First-principles data

According to PET-OMat (a learned potential that was trained on PBE), at its own relaxed structure and not DFT's, YGa2 in P6/mmm has an energy of formation of -0.65 eV per atom. Measurements on YGa2 (P6/mmm) find a formation enthalpy of -204.3 kJ/mol, or -0.7058 eV/atom (powder, high-temperature direct synthesis calorimetry).

According to DFT-PBE, iron oxychloride (FeOCl) in Pmmn has a lattice constant a of 3.376 Å, a lattice constant b of 3.698 Å and a lattice constant c of 8.831 Å. In experiments on it, a = 3.302, b = 3.78, c = 7.917 Å (diffraction, on the paper's own axes).

At the BLYP level, rock-salt EuS in Fm-3m shows a spin moment of Eu of 6.78 μB.

At the AM05 level, CsLu7Se11 in Cmce shows a lattice constant a of 15.898 Å, a lattice constant b of 13.808 Å and a lattice constant c of 19.483 Å. Measurements on it find a = 15.849, b = 13.858, c = 19.509 Å (293 K, diffraction, on the paper's own axes).